With PBEsol, we obtain for InAl2P3 (Imm2) a calculated band gap of 1.42 eV. With HSE03, we obtain for a 2D slab of HfZrSn2Se8 (+1.2% in-plane uniaxial strain perpendicular to the shortest lattice vector) (remark: doubtful: the step to a band edge, which was taken from another method's bands, may not hold here) a calculated band gap of 0.00 eV. With r2SCAN+SOC, we obtain for Hf2Ga6C (Fm-3m) a calculated band gap of 0.00 eV. With PBEsol, we obtain for Co4Ti3Al (Im-3m) a calculated band gap of 0.00 eV. Calculations on YAl2N3 (P-3m1) with HSE06 yield a calculated band gap of 1.69 eV. With revTPSS, we obtain for TaV2 (Fd-3m) (lattice fixed to that of ZrV2) a calculated band gap of 0.00 eV. Experimentally, unstrained TaV2 (C-15, Fd-3m) has a band gap of 0 eV (a metal, no gap). With LDA, we obtain for HfSnSSe3 (P3m1) a calculated band gap of 0.41 eV. Calculations on CuAu-ordered Ga2PAs (P-4m2) with PBE+D3(BJ) yield a calculated band gap of 0.96 eV. As measured, Ga2PAs (alloy, F-43m) has a band gap of 2.0 eV (300 K). With HSE06, we obtain for titanium orthosilicate (TiSiO4) (P2) a calculated band gap of 5.72 eV. Calculations on In7P5As2 (R3m) (+2.4% strain along the [0001] axis, no transverse cell relaxation) with WC (remark: doubtful: so small a gap may close between the k-points) yield a calculated band gap of 0.02 eV. With HSE06, we obtain for stishovite (silicon dioxide) (P42/mnm) (under an applied pressure of 9 GPa) a calculated band gap of 7.70 eV. Experiment gives SiO2 (P42/mnm) at ambient pressure an optical gap of 8.75 eV (single crystal, 290 K, optical absorption threshold). Calculations on ZrRu2N3 (I4/mmm) with PBE yield a calculated band gap of 0.00 eV. With LDA, we obtain for Mg2TiGeO6 (R3) (-2% equibiaxial strain in (0001)) a calculated band gap of 3.37 eV. Calculations on Pb3SnSTe3 (P4/mmm) (under biaxial strain of +1% in the (001) plane, other dimensions fixed) with LDA yield a calculated band gap of 0.00 eV. Calculations on rutile TiO2 (P42/mnm) (+1% biaxial strain in the (001) plane) with PBE yield a calculated band gap of 1.90 eV. Experimentally, unstrained TiO2 (rutile, P42/mnm) has a band gap of 3.05 eV (approximate). Calculations on K2PtCl6-type rubidium hafnium chloride with rev-vdW-DF2 yield a calculated band gap of 4.03 eV.